Simulation summary

[PBE0] lanthanum tetraboride [P4/mbm]: lattice constant a = 7.293 Å, lattice constant c = 4.170 Å [lab value: a = 7.324, c = 4.181 Å]
[LAK] skutterudite rhodium triarsenide: lattice constant a = 8.631 Å [lab value: a = 8.443 Å]
[SCAN] pyrite-type osmium disulfide [Pa-3]: lattice constant a = 5.616 Å [lab value: a = 5.65 Å (pyrite type (C2))]
[r2SCAN0] zabuyelite (Li2CO3) [C2/c]: lattice constant a = 8.259 Å, lattice constant b = 4.938 Å, lattice constant c = 6.104 Å, cell angle β = 114.17 degrees [lab value: a = 8.345, b = 4.975, c = 6.16 Å (4 K, neutron powder diffraction, on the paper's own axes)]
[LDA] Mg3Sb2 [P-3m1]: lattice constant a = 4.500 Å, lattice constant c = 7.110 Å [lab value: a = 4.58 Å (α, hP5)]
[OFR2] hexagonal chromium disilicide: lattice constant a = 4.366 Å, lattice constant c = 6.316 Å [lab value: a = 4.422, c = 6.351 Å (hexagonal)]
[r2SCAN+D4] 1T-zirconium disulfide: lattice constant a = 3.680 Å, lattice constant c = 5.934 Å [lab value: a = 3.662, c = 5.813 Å (octahedral coordination)]
[optB86b-vdW] thallium arsenic selenide [R3m]: lattice constant a = 9.938 Å, lattice constant c = 7.112 Å [lab value: a = 9.8, c = 7.08 Å]
[r2SCAN+D3] NbRh3 [Pm-3m]: lattice constant a = 3.849 Å [lab value: a = 3.857 Å (diffraction)]
[rVV10] α-cadmium sulfate [Pmn2_1]: lattice constant a = 6.647 Å, lattice constant b = 4.734 Å, lattice constant c = 4.778 Å [lab value: a = 6.558, b = 4.698, c = 4.719 Å (diffraction, on the paper's own axes)]
[r2SCAN+D3] α-alane (aluminum hydride): lattice constant a = 4.379 Å, lattice constant c = 11.719 Å [lab value: a = 4.449, c = 11.804 Å (powder)]
[PBE0] NiAs-type PtSn: lattice constant a = 4.124 Å, lattice constant c = 5.472 Å [lab value: a = 4.111, c = 5.446 Å (niggliite)]